First-principles data

HISS run on Lu₂ZnNi₂ in No. 71, -3% [100] uniaxial strain finished: average volume per atom = 17 Å³ per atom
RS-DDH run on CrGaF₆ in No. 148, in the CrAlF₆ lattice finished: theoretical E_gap = 7.5 eV
PBEsol run on LaFe₄Al₈ in No. 139, -0.75% (001) biaxial strain finished: average volume per atom = 15 Å³ per atom
PET-MAD-S 1.6+D3(BJ) (machine-learned potential) run on monoclinic aluminium niobate, +1.5% [010] uniaxial strain finished: average volume per atom = 12 Å³ per atom
PET-MAD-S 1.6 (machine-learned potential) run on PbSiAs₂ in No. 122 finished: elastic tensor component C11 = 106.2 GPa, elastic tensor component C12 = 58.40 GPa, elastic tensor component C13 = 36.03 GPa, elastic tensor component C33 = 44.53 GPa, elastic tensor component C44 = 16.26 GPa
r2SCAN run on ordered Hg₀.₂₅Zn₀.₇₅S₀.₂₅Te₀.₇₅ in No. 160, +1.5% (0001) biaxial strain finished: unit-cell parameter a = 4.341 Å, unit cell dimension c = 41.78 Å, crystallographic density Dx = 5.929 g/cc, average nearest-neighbor distance = 2.569 Å, shortest bond length from Zn to its first coordination sphere = 2.325 Å, maximum first-shell Zn–neighbour separation r_max = 2.654 Å
SevenNet-l3i5 (machine-learned potential) run on ordered In₀.₅Al₀.₅Ni in No. 123 finished: ΔEf = -0.4 eV per atom
r²SCAN+D3(BJ) run on C₂H₂Cl₄ in No. 14 finished: average volume per atom = 17 Å³ per atom [experiment: volume 18.25 Å³/atom (150 K, diffraction)]
HSE06 run on Fe₂Co₅Ni₅ in No. 12, +1% (010) biaxial strain finished: density of states N(E) averaged over approximately EF ± 0.4 eV = 0.283 states/eV per atom, spin polarisation near the Fermi level = -27.18 %, max. atomic spin moment ms = 3.343 Bohr magnetons
r2SCAN run on chalcopyrite cadmium germanium phosphide finished: average volume per atom = 22 Å³ per atom [experiment: volume 22.15 Å³/atom (diffraction)]
r2SCAN run on SrPd₃Au₂ in No. 191 finished: ΔEf = -0.5 eV per atom
PBEsol run on ScPd₂Sb in No. 194 finished: ΔEf = -0.8 eV per atom